Simulation summary

formula; symmetry; system; functional; remark; result; experimental value
indium monotelluride; R3m, No. 160; -; HSE06@PBE; -; calculated direct gap E_g,dir 0.665 eV; InTe (tetragonal TlSe-type, I4/mcm): band gap 0.4 eV (77 K, scanning tunnelling spectroscopy)
MoSeTe; -; atomically thin sheet; HSE06; doubtful; CBM depth below vacuum 4.16 eV; -
RbCdScN₂; P-4m2, No. 115; using the RbMgScN₂ cell parameters; r2SCAN; -; directionally averaged hole effective mass (harmonic mean) 1.474 mₑ; -
PZT 50/50; I4mm, No. 107; -; PBE; -; ΔE relative to P4/mmm -40.50 meV/atom; -
K₂Sb₂Ni₂O₇; P-3m1, No. 164; -; r2SCAN; -; magnetic moment per atom 0.00 Bohr magnetons per atom; -
PbZnTiO₄; I4mm, No. 107; -; rev-vdW-DF2; doubtful: the gap is so narrow that the bands may be inverted; electron effective mass 0.68 mₑ; -
GeBiInSe₄; I-4m2, No. 119; -; PBEsol; -; E_f -0.26 eV atom⁻¹; -
Ga₃AlO₆; R3, No. 146; -; PBEsol; -; E_f -2.25 eV atom⁻¹; -